Calculated properties

Zn4Li6Sr (P-6m2, #187) was studied in r2SCAN meta-GGA, where its atomic volume equals 19.4 Å³ per atom.
GeSi2 (P3m1, #156) was studied in DFT (PBEsol), where its atomic volume equals 20.9 Å³ per atom.
Within SCAN, A15 IrCr3 is found to have an atomic volume of 11.9 Å³ per atom. In the lab, it shows a volume of 12.71 Å³/atom (diffraction).
Li4NI (P4/nmm, #129) was studied in PET-OMAD-S+D3(BJ) (machine-learned potential), where its formation enthalpy equals -0.54 eV per atom.
Within DFT (PBEsol), HgPb3S4 (P4/mmm, #123) is found to have a formation enthalpy of -0.42 eV per atom.
Ni3Ta4 (P6/mmm, #191) was studied in EAM (force field), where its bulk modulus equals 147 GPa.
Within r2SCAN meta-GGA, Cd2Ag5 (P-1, #2) is found to have an atomic volume of 18.1 Å³ per atom.
Within DFT (PBEsol), Mo2TiVO8 (Cmmm) (remark: not the ground state; doubtful) is found to have a formation enthalpy of -2.37 eV per atom.